[r²SCAN] K3LaBr6 (#148), (11-20) surface, 8.2 Å film: EA = 2.23 eV
[GGA-PBEsol] Mg5Zn2In (Fmmm), Au substituting for In, 1 in 4: N(E) within ~0.4 eV of E_F = 0.357 states/eV per atom
[HSE06+D3(BJ)] BiBr (P-1), Pb substituting for Bi (site 1 of 4), 1 in 16: calculated widest band gap in the vicinity of the Fermi level = 0.505 eV, calculated highest occupied to lowest unoccupied eigenvalue gap = 0.505 eV, net magnetic moment of the simulation cell (spin only) = 1 Bohr magnetons, largest single-site spin moment (m_max) = 0.331 Bohr magnetons [lab value: undoped BiBr (C2/m): band gap = 0.22 eV (infrared absorption at room temperature)]
[r²SCAN] Hf5ZrC2N4 (P-3m1), neutral Hf vacancy (site 2 of 3), 36-atom cell: average nearest-neighbor outward relaxation at the defect site = 0.079 Å, largest atomic shift in the host crystal = 0.080 Å